Calculated properties

- ThB2C [R-3m]: r²SCAN+rVV10 hyperbolic bandwidth 0.00 eV, CIELAB chroma C*ab 3, lightness index L* 75, red–green coordinate a* -2, CIELAB b* 3, smallest principal value of ħω_p 3.51 eV
- BaIZn [#164]: r²SCAN+rVV10 calculated density 4.76 g/cm^3, energy relative to competing phases 184 meV/atom, cohesive energy Ec 2.79 eV/atom, density of states at the Fermi energy 0.53 per eV per atom
- cesium trichlorostannate [#161]: r²SCAN+rVV10 net magnetization 0.00 μB/atom
- KNO₂W [#26]: the Bethe-Salpeter equation (on r²SCAN's bands) singlet–triplet exchange splitting of the lowest exciton 43.0 meV, S1 exciton binding energy (BSE) 0.307 eV, energy difference ΔE between the first non-dark singlet state and the lowest singlet state 307 meV
- AlSi₂Y [#164]: isotropic Eliashberg theory in r²SCAN Tc (iso. Eliashberg, r2SCAN) 0.3 K
- sodium hydride [#194]: r²SCAN+rVV10 average volume per atom 16.2 Å³ per atom [experiment: NaH (Fm-3m): volume = 14.53 Å³/atom (diffraction)]
- CsSnF3 [R3m]: HSE06 hybrid DFT computed direct gap Eg^dir 4.13 eV, computed Eg (with SOC) 4.00 eV
- SnS [Pnma]: derived from G0W0 from r²SCAN computed electronic energy gap Eg in the G0W0 approximation 1.07 eV [experiment: band gap = 1.05 eV (alpha-SnS, orthorhombic Pnma)]
- LuScSb [P4/nmm]: r²SCAN+rVV10, from the Fermi surface average plasma frequency ωp 3.14 eV
- LiO₆TaW [#102]: r2SCAN meta-GGA net magnetization 0.00 μB/atom
- BaLaNi₂P₂ [#194]: r2SCAN meta-GGA ΔEf -1.08 eV/atom
- LiSrBi2Br [P4/nmm]: r²SCAN+rVV10, from the optical spectrum ħω_p (Drude) 6.28 eV
- PbSb2S4 [R-3m]: HSE06 hybrid DFT computed band gap Eg 1.13 eV [experiment: PbSb2S4 (zinkenite, F5_6 orthorhombic, Pnma): band gap = 1.13 eV (300 K, photoconductivity spectra)]
- GaNbF6 [R-3]: r²SCAN+D4 average volume per atom 14.6 Å³ per atom
- Mg₂NbO₆Sc [#146]: HSE06 hybrid DFT computed band gap Eg 5.41 eV
- Au₂InLu [#225]: r2SCAN meta-GGA average volume per atom 20.2 Å³ per atom [experiment: volume = 19.84 Å³/atom (diffraction)]
- PbSe₄Tm₂ [#62]: r²SCAN+rVV10 (remark: 4f moments left out) net magnetization 0.00 μB/atom
- BaHgO2 [R-3m]: HSE06 hybrid DFT computed direct gap Eg^dir 4.03 eV, computed Eg (with SOC) 3.96 eV, calculated density 6.42 g/cm^3, energy relative to competing phases -226 meV/atom
- BaMgPb [#129]: r2SCAN meta-GGA calculated density 5.97 g/cm^3, cohesive energy Ec 2.83 eV/atom, density of states at the Fermi energy 0.08 per eV per atom
- Sc₂Se₄Sr [#10]: r²SCAN+rVV10 (remark: without LO-TO splitting) highest Γ-point phonon frequency 292 cm⁻¹
- BaHgPd [#194]: anisotropic Eliashberg theory in PBEsol anisotropic Eliashberg Tc 0.0 K
- iodine oxide trifluoride [#19]: r²SCAN+rVV10 calculated density 4.48 g/cm^3, energy relative to competing phases 6 meV/atom, cohesive energy Ec 2.72 eV/atom
- double perovskite Cs₂F₆NaSc, temperature: 300: Boltzmann equation in PET-MAD (on a structure that the potential relaxed and DFT didn't) mean phonon thermal conductivity κph at room temperature from the Peierls-Boltzmann equation with a learned interatomic potential 2.20 W/m·K, highest principal lattice thermal conductivity at room temperature from the Peierls–Boltzmann equation with a machine-learned force field 2.20 W/m·K, lattice contribution to the thermal conductivity at room temperature, minimized over direction (Boltzmann equation, ML interatomic potential) 2.20 W/m·K, ratio of maximum to minimum directional lattice thermal conductivity at room temperature from the Boltzmann transport equation with a machine learning interatomic potential 1.00, average lattice thermal conductivity without isotope scattering at room temperature from the Boltzmann transport equation with a machine-learned interatomic potential 2.20 W/m·K, mode-averaged relative phonon linewidth ⟨Γ/ω⟩ (MLFF + BTE, 300 K) 4.8 %
- PtGe2 [Fm-3m]: linear response in r²SCAN electron-phonon mass enhancement parameter λ at the r2SCAN level 0.70